Computed values

DFT-PBEsol run on Sc2HfIr3 in P4/mmm, (110) surface, 8.8 Å film (remark: doubtful) finished: density of electronic states g(E) within roughly 0.2 eV on either side of the Fermi level = 0.693 states/eV per atom
rMS-RPBEl run on Sb2S2Te in R-3m (remark: doubtful: it includes the strain energy of another functional's geometry) finished: heat of formation = -0.05 eV atom⁻¹
r2SCAN+D3(BJ) run on ordered Ga0.5Al0.5BN2 in P3m1, germanium atom occupying a gallium lattice site (site 1 of 2), 25% Ge substitution finished: theoretical widest band gap in the vicinity of the Fermi level = 0.585 eV, theoretical highest occupied to lowest unoccupied eigenvalue gap = 0.250 eV
HISS run on In4Au3 in I-43d, copper atom occupying a gold lattice site, 1-in-12 replacement (remark: doubtful) finished: density of electronic states g(E) within roughly 0.4 eV on either side of the Fermi level = 0.233 states/eV per atom
HSE12 run on HfBaAs2O8 in P-3, bismuth atom occupying an arsenic lattice site, 16.7% Bi substitution finished: theoretical widest band gap in the vicinity of the Fermi level = 4.323 eV, theoretical highest occupied to lowest unoccupied eigenvalue gap = 4.323 eV
DFT-r2SCAN run on RuHf2Si2 in P4/mbm, (100) facet, 18.8 Å slab finished: WF = 4.15 eV
DFT-r2SCAN run on B19 TiPt in Pmma, Zr substituting for Ti, 25% Zr finished: density of electronic states g(E) within roughly 0.4 eV on either side of the Fermi level = 0.849 states/eV per atom
DFT-HSE06 run on PdPt3Hf2, film with its surfaces parallel to the (110) planes, thickness of about 7 Å, with substitution of the outermost Pd by Ni finished: WF = 4.36 eV
LDA+SOC run on AlAuHf in P-6m2 finished: theoretical energy band gap = 0.00 eV
PBEsol+DMFT run on Pd2LaMgGe2 in P-3m1, (10-10) facet, 15.0 Å slab finished: largest persistent d-electron local moment in the paramagnet = 0.018 μ_B, maximum instantaneous local moment of a d shell = 0.708 μ_B, m*/m_band = 1.007
PET-OMat-S (machine-learned potential) run on CuAlSeTe in I212121, neutral Cu vacancy, 32-atom cell, from the pure elements finished: E_f = -0.02 eV
DFT-r2SCAN run on ordered Cd0.75Zn0.25O in Cmmm, neutral cadmium vacancy defect (site 2 of 2), simulation box of 32 atoms finished: theoretical widest band gap in the vicinity of the Fermi level = 0.358 eV, theoretical highest occupied to lowest unoccupied eigenvalue gap = 0.000 eV; vs expt.: undoped Cd0.75Zn0.25O (alloy, Fm-3m): optical gap 2.8 eV
DFT-PBEsol run on TiNb3C2N2 in R3m, O substituting for C (next to 3 Nb and 3 Ti), 1 in 8 finished: substitutional energy = -2.84 eV
DFT-r2SCAN run on AlZn2Au4Mg in R-3m, (10-10) facet, 5.2 Å slab (remark: doubtful) finished: density of electronic states g(E) within roughly 0.2 eV on either side of the Fermi level = 0.276 states/eV per atom
PET-OMat-S (machine-learned potential) run on B2NP in R3m, neutral boron-on-phosphorus antisite defect (site 2 of 2), 32-atom supercell, referenced to the pure elements finished: E_f = 1.22 eV
PBEsol+SOC run on hexagonal uranium disilicide, (11-20) facet, 8.0 Å slab (remark: doubtful: differences from other cells or methods may come from unequal k-meshes, smearings or other settings) finished: surface energy = 1.55 J/m2
HISS run on Au2PtLa8, film with its surfaces parallel to the (110) planes, ≈10-Å-thick layer with the outermost La substituted by Lu, indices in the ordered crystal's lattice basis finished: theoretical energy band gap = 0.00 eV
DFT-r2SCAN run on Ni4PtFeMn4 in P4/m, (110) facet, 18.8 Å slab finished: density of electronic states g(E) within roughly 0.2 eV on either side of the Fermi level = 0.390 states/eV per atom, spin polarization ratio near the Fermi energy = -27.49 %, highest spin magnetic moment among all atomic sites = 4.203 μ_B
BLYP run on Pd8Ta in I4/mmm, (100) facet, 8.2 Å slab finished: density of electronic states g(E) within roughly 0.2 eV on either side of the Fermi level = 0.971 states/eV per atom
DFT-PBEsol run on ordered Mg0.5Cd0.25Zn0.25Se in P3m1, (11-20) facet, 8.3 Å slab finished: surface energy = 0.37 J/m2
DFT-PBEsol run on Ti6Ga2C in Fm-3m, (111) surface, 18.7 Å film finished: density of electronic states g(E) within roughly 0.2 eV on either side of the Fermi level = 1.279 states/eV per atom, spin polarization ratio near the Fermi energy = -2.35 %, highest spin magnetic moment among all atomic sites = 0.419 μ_B
vdW-DF3-opt1 run on AlAg2Sc2 in Cmmm, (110) facet, 4.2 Å slab finished: density of electronic states g(E) within roughly 0.2 eV on either side of the Fermi level = 0.925 states/eV per atom
DD-r2SCANH run on ordered Ga0.25Al0.75N in I-42m finished: theoretical widest band gap in the vicinity of the Fermi level = 5.512 eV, theoretical highest occupied to lowest unoccupied eigenvalue gap = 5.512 eV; vs expt.: Ga0.25Al0.75N (alloy, wurtzite, P63mc): band gap 5.25 eV (film, 300 K, deep-UV photoluminescence)
rev-vdW-DF2 run on W2Ti in I4/mmm, (100) facet, 11.0 Å slab (remark: doubtful: it includes the strain energy of another functional's geometry) finished: surface energy = 3.44 J/m2
DFT (LDA) run on ordered BiSbS1.5Te1.5, lead atom occupying a bismuth lattice site in a sheet, 1-in-4 replacement (remark: doubtful) finished: WF = 5.56 eV
DFT (LDA) run on MoHfN2 in P312, tungsten atom occupying a molybdenum lattice site (site 1 of 3), 1-in-9 replacement finished: density of electronic states g(E) within roughly 0.4 eV on either side of the Fermi level = 0.327 states/eV per atom
DFT-PBEsol run on CoCrV2 in P4/mmm, (110) facet, 6.1 Å slab finished: surface energy = 2.99 J/m2
DFT-HSE06 run on ordered K2.5Li0.5Sb in R-3m, cadmium atom occupying a lithium lattice site, 1-in-4 replacement finished: theoretical widest band gap in the vicinity of the Fermi level = 0.797 eV, highest spin magnetic moment among all atomic sites = 0.029 μ_B
DFT-r2SCAN run on AuK3Se2 in R-3c, neutral selenium interstitial, 24-atom supercell, referenced to the pure elements finished: E_f = 0.48 eV
DFT-PBEsol run on Zn3PtBa in Cmc21 finished: mean atomic volume = 21.0 Å³/atom
r2SCAN+rVV10 run on Ni2CuAl in I4/mmm, (100) surface, 5.6 Å film finished: density of electronic states g(E) within roughly 0.2 eV on either side of the Fermi level = 0.424 states/eV per atom
r2SCAN+D3(BJ) run on NaO in Cmce, neutral Na vacancy, 32-atom cell finished: total spin moment ms of the cell = 1 μ_B, highest spin magnetic moment among all atomic sites = 0.140 μ_B